Calculated properties

[DFT (r2SCAN)] Ca₃Ga₂N₄ (C2/c) (remark: without LO-TO splitting): highest Γ-point phonon frequency = 682 1/cm
[DFT (r2SCAN)] BaB4O7 (Pmn21) (remark: without LO-TO splitting): highest Γ-point phonon frequency = 1344 1/cm
[DFT (r2SCAN)] AgCu₂SnF₈ (C2/m) (remark: has imaginary modes; without LO-TO splitting): highest Γ-point phonon frequency = 529 1/cm
[r2SCAN+U] K₆Na₂MnW₆O₂₄·12H₂O (R3̄m) (remark: without LO-TO splitting): highest Γ-point phonon frequency = 3646 1/cm
[r2SCAN+rVV10] Zn₂SnTe₄ (P4̄2m) (remark: without LO-TO splitting): highest Γ-point phonon frequency = 198 1/cm
[DFT (r2SCAN)] LiCaSb (Pnma) (remark: without LO-TO splitting): highest Γ-point phonon frequency = 361 1/cm
[DFT (r2SCAN)] ThCr2Si2-type SrCo2Si2 (I4/mmm) (remark: without LO-TO splitting): highest Γ-point phonon frequency = 401 1/cm
[DFT (r2SCAN)] Ag2Ru2O7 (C2/m) (remark: without LO-TO splitting): highest Γ-point phonon frequency = 811 1/cm
[DFT (r2SCAN)] CuPd₂F₆ (P4₂/mnm) (remark: has imaginary modes; without LO-TO splitting): highest Γ-point phonon frequency = 468 1/cm
[r2SCAN+U] FeSO4 (Pnma) (remark: without LO-TO splitting): highest Γ-point phonon frequency = 1209 1/cm
[DFT (r2SCAN)] rubidium rhodizonate (RbC₃O₃) (C2/m) (remark: without LO-TO splitting): highest Γ-point phonon frequency = 1677 1/cm
[r2SCAN+U] YMn3(BO3)4 (R3) (remark: without LO-TO splitting): highest Γ-point phonon frequency = 1357 1/cm
[r2SCAN+U] SrMoO3 (P-1) (remark: without LO-TO splitting): highest Γ-point phonon frequency = 752 1/cm
[r2SCAN+rVV10] Rb₃BAs₂ (C2/c) (remark: without LO-TO splitting): highest Γ-point phonon frequency = 998 1/cm
[r2SCAN+rVV10] Cs₃SbO₄ (Pnma) (remark: without LO-TO splitting): highest Γ-point phonon frequency = 729 1/cm
[DFT (r2SCAN)] InGeSbO₆ (P4₂nm) (remark: without LO-TO splitting): highest Γ-point phonon frequency = 802 1/cm
[DFT (r2SCAN)] chekhovichite (Bi₂Te₂O₅(TeO₃)₂) (remark: without LO-TO splitting): highest Γ-point phonon frequency = 770 1/cm
[r2SCAN+rVV10] K2AuP (Cmcm) (remark: without LO-TO splitting): highest Γ-point phonon frequency = 324 1/cm
[r2SCAN+rVV10] PtSe2 (R-3m) (remark: without LO-TO splitting): highest Γ-point phonon frequency = 230 1/cm
[DFT (r2SCAN)] CuZn3O(PO4)2 (C2/m) (remark: without LO-TO splitting): highest Γ-point phonon frequency = 1174 1/cm
[DFT (r2SCAN)] Ti₂Pt₂AlSb (I4̄2d) (remark: without LO-TO splitting): highest Γ-point phonon frequency = 341 1/cm
[DFT (r2SCAN)] PtGaCrO6 (P42nm) (remark: without LO-TO splitting): highest Γ-point phonon frequency = 755 1/cm
[r2SCAN+rVV10] C₂H₄O₂ (Pna2₁) (remark: without LO-TO splitting): highest Γ-point phonon frequency = 3169 1/cm
[PBEsol+U] FePO4 (Cmcm) (remark: without LO-TO splitting): highest Γ-point phonon frequency = 1100 1/cm
[DFT (r2SCAN)] gadolinium scandate (GdScO₃) (P6₃/mmc) (remark: without LO-TO splitting): highest Γ-point phonon frequency = 695 1/cm; vs measured: GdScO3 (Pnma): highest zone-centre phonon = 669 cm⁻¹ (single crystal, polarized Raman scattering at room temperature)
[DFT (r2SCAN)] Sr₂YPtO₆ (P2₁/c) (remark: without LO-TO splitting): highest Γ-point phonon frequency = 741 1/cm
[r2SCAN+rVV10] Sr₃BiN (P6₃/mmc) (remark: without LO-TO splitting): highest Γ-point phonon frequency = 532 1/cm
[DFT (r2SCAN)] strontium orthosilicate (Sr₂SiO₄) (Fddd) (remark: without LO-TO splitting): highest Γ-point phonon frequency = 902 1/cm
[DFT (r2SCAN)] hcp yttrium (remark: without LO-TO splitting): highest Γ-point phonon frequency = 124 1/cm
[DFT (r2SCAN)] ν-dysprosium borate (remark: without LO-TO splitting): highest Γ-point phonon frequency = 1367 1/cm
[DFT (r2SCAN)] Zr3Pd4Sb4 (I-42m) (remark: without LO-TO splitting): highest Γ-point phonon frequency = 219 1/cm
[DFT (r2SCAN)] AgMg₂WO₆ (P1) (remark: without LO-TO splitting): highest Γ-point phonon frequency = 795 1/cm